| Compound | Symmetry | System | experimental value | Method | Remark | Atomic volume [Å³/atom] |
|---|---|---|---|---|---|---|
| Lu₂PBi | P4/nmm | - | - | PBEsol | - | 27 |
| CoNi₄Cu₃ | P2/m | (001)-plane biaxial strain: -1% | - | HISS | doubtful | 12 |
| FeMo | P4/nmm | - | - | EAM (force field) | not the ground state | 14 |
| RbKH₂I₄ | I422 | [100] axis strained uniaxially by -1.5% | - | PBEsol | - | 35 |
| Sc2Ni6B | Fm-3m | +0.8% uniaxial strain along [110] | - | HSE12s | - | 12 |
| NaLaTi₂O₆ | P4/mmm | under 10 GPa | - | SevenNet-0 (machine-learned potential) | - | 11 |
| Cd5HgSTe5 | Pmm2 | - | - | MACE-MPA-0 (machine-learned potential) | - | 35 |
| C₁₄H₈S₂ | P2₁/c | - | volume 11.53 Å³/atom (293 K, diffraction) | rVV10 | - | 11 |
| CoMn₂Ni₆ | C2/m | - | - | SevenNet-0 (machine-learned potential) | - | 11 |
| MgCoAu2B | P4/mmm | - | - | r²SCAN | - | 15 |
| WMo3O8 | Immm | - | - | r²SCAN | - | 11 |
| BaCoCu2 | R-3m | - | - | PBEsol | - | 20 |
| Pb₃CdS₂Se₂ | R3m | (11-20)-plane biaxial strain: -2.25% | - | PBEsol | - | 25 |
| NaGaCl₃Br | Cm | [010] axis strained uniaxially by -1.2% | - | PBEsol | - | 29 |
| Sr₂Os₄GeP₃ | Amm2 | - | - | r²SCAN | - | 18 |
| CdZn₃Te₄ | I-42m | - | - | r²SCAN | - | 30 |
| Ni₂Cu₄Al₉ | P-3m1 | - | - | EAM (force field) | - | 16 |
| AgNiIn₂ | P3m1 | under 12 GPa | - | PBEsol | - | 17 |
| BaRh2Sn | P63/mmc | -1% biaxial strain in the (10-10) plane | - | r²SCAN | - | 25 |
| NiZn₂Cu₅ | Pmmm | - | - | r²SCAN | - | 12 |
| 2H-WTe₂ | P6₃/mmc | under 1 GPa | - | rev-vdW-DF2 | - | 25 |
| ZrVNbSb | I4/mmm | - | - | HISS | - | 18 |
| La₄IrO₇ | C2/m | under 2 GPa | - | r²SCAN | - | 15 |
| CoPd₂NiSi₄ | Pm | - | - | r²SCAN | - | 13 |
| La4SiGe3 | Cm | - | - | r²SCAN | - | 27 |
| Ba₂Au₂HfS₅ | C2/m | - | - | r²SCAN | - | 24 |
| ScHfAu4Si2 | Amm2 | -2.4% biaxial strain in the (001) plane | - | SevenNet-l3i5 (machine-learned potential) | - | 18 |
| Cu₂Co₂PtAl₅ | C2/m | - | - | PET-OMat-S (machine-learned potential) | - | 13 |
| VMo₈ | I4/mmm | (001)-plane biaxial strain: +1.6% | - | PET-OMat-S (machine-learned potential) | - | 16 |
| ZnGa₂S₄ | P-3m1 | - | - | HSE06+D3 | - | 21 |
| Ca₃AlO₄F | I4/mcm | - | - | SevenNet-l3i5 (machine-learned potential) | - | 13 |
| UFeAl | P-62m | - | - | PET-OMat-S (machine-learned potential) | - | 16 |